Simulation summary

Ba3Sc2S6 [I4/mmm], on the lattice of Ba3Lu2S6
functional: r²SCAN+D3(BJ)
remark: without LO-TO splitting
highest optical phonon frequency at Γ: 412 cm⁻¹

Pb$_2$HgZn$_3$Te$_6$ [No. 156]
functional: DFT (PBEsol)
remark: without LO-TO splitting
highest optical phonon frequency at Γ: 177 cm⁻¹

HfPtSSe$_3$ [No. 156], at 6 GPa
functional: r²SCAN+D3(BJ)
remark: without LO-TO splitting
highest optical phonon frequency at Γ: 319 cm⁻¹

Cs$_4$ZnSb$_2$ [No. 166]
functional: PBEsol+SOC
remark: without LO-TO splitting
highest optical phonon frequency at Γ: 277 cm⁻¹

CaO, -1.5% uniaxial strain along [110]
functional: r2SCAN meta-GGA
remark: without LO-TO splitting
highest optical phonon frequency at Γ: 306 cm⁻¹
expt.: unstrained CaO (Fm-3m): highest zone-centre phonon = 311 cm⁻¹

Nb$_4$Rh$_4$Sn$_3$Sb [No. 215]
functional: PET-OMat-S (machine-learned potential)
remark: without LO-TO splitting
highest optical phonon frequency at Γ: 225 cm⁻¹

VSe$_2$ [No. 136]
functional: DFT-LDA
remark: without LO-TO splitting
highest optical phonon frequency at Γ: 321 cm⁻¹

NiAs-type BaO, -2% biaxial strain in the (11-20) plane
functional: HSE06 hybrid DFT
remark: without LO-TO splitting
highest optical phonon frequency at Γ: 449 cm⁻¹
expt.: unstrained BaO (Fm-3m): highest zone-centre phonon = 146 cm⁻¹ (infrared TO mode)

Bi2Te3-type In$_2$Te$_3$
functional: HSE06+D3(BJ)
remark: without LO-TO splitting
highest optical phonon frequency at Γ: 161 cm⁻¹

AlB2-type ZrB$_2$ [No. 191], -2.4% uniaxial strain along [1-100], other dimensions held
functional: HSE06 hybrid DFT
remark: without LO-TO splitting
highest optical phonon frequency at Γ: 878 cm⁻¹

Y2AlInO6 [Cm], -3% biaxial strain in the (100) plane
functional: HSE06 hybrid DFT
remark: without LO-TO splitting
highest optical phonon frequency at Γ: 795 cm⁻¹

IrO2 [P42/mnm], -2% uniaxial strain along [100]
functional: HSE06 hybrid DFT
remark: without LO-TO splitting
highest optical phonon frequency at Γ: 777 cm⁻¹
expt.: unstrained IrO2 (rutile, P42/mnm): highest zone-centre phonon = 752 cm⁻¹ (Raman scattering)

MgP2O6 [P-31m]
functional: HSE06 hybrid DFT
remark: without LO-TO splitting
highest optical phonon frequency at Γ: 934 cm⁻¹

Sc2GeTe [R3m]
functional: PET-MAD-S 1.6 (machine-learned potential)
remark: without LO-TO splitting
highest optical phonon frequency at Γ: 236 cm⁻¹

RbKPdBr4 [Pmmm], at 1.5 GPa
functional: vdW-DF2
remark: without LO-TO splitting
highest optical phonon frequency at Γ: 220 cm⁻¹

Cu$_3$In$_2$ [No. 164]
functional: DFT (PBEsol)
remark: without LO-TO splitting
highest optical phonon frequency at Γ: 203 cm⁻¹